{"compound": "monoclinic Br6K5Rb", "space_group": "#8", "method": "DSH", "calculated band-gap energy [eV]": 7.56}
{"compound": "monoclinic ordered Hf0.8Zr0.2S2", "space_group": "#12", "system": "2D sheet, 2L", "method": "DFT-LDA", "calculated band-gap energy [eV]": 1.02}
{"compound": "Ru2IrSi3", "space_group": "P4/mmm", "method": "r2SCAN meta-GGA", "calculated band-gap energy [eV]": 0.00}
{"compound": "orthorhombic OSiSr3", "space_group": "#62", "system": "(100)-oriented surface, thickness t = 7.1 Å", "method": "r2SCAN meta-GGA", "calculated band-gap energy [eV]": 0.33, "measured": "bulk OSiSr3 (Pnma): band gap = 0.84 eV (powder, diffuse reflectance)"}